DFT results

[DFT (PBEsol)] SnGeTe4 [P-42c, #112]: calculated bandgap = 0.00 eV
[GLLB-SC] 1T-platinum(IV) sulfide, +2.25% shear, axes [1-100] and [0001]: calculated bandgap = 0.98 eV [measured: unstrained PtS2 (P-3m1): band gap 0.95 eV (layer-type structure)]
[HSEsol+SOC] germanium monosulfide (GeS) [R-3m, #166]: calculated bandgap = 0.40 eV [measured: GeS (orthorhombic layered, Pnma): band gap 1.69 eV (80 K, optical absorption)]
[hybrid DFT (HSE06)] NaCaSb [F-43m, #216]: calculated bandgap = 2.20 eV
[RS-DDH] HgZn2Te3 [P3m1, #156]: calculated bandgap = 0.92 eV
[M06-2X] TaPtAl [F-43m, #216], -3.6% strain along [110], no Poisson relaxation: calculated bandgap = 3.18 eV
[DFT (r2SCAN)] MgHfBi [P4/nmm, #129]: calculated bandgap = 0.00 eV
[DFT (LDA)] Ta4N3 [I4/mmm, #139]: calculated bandgap = 0.00 eV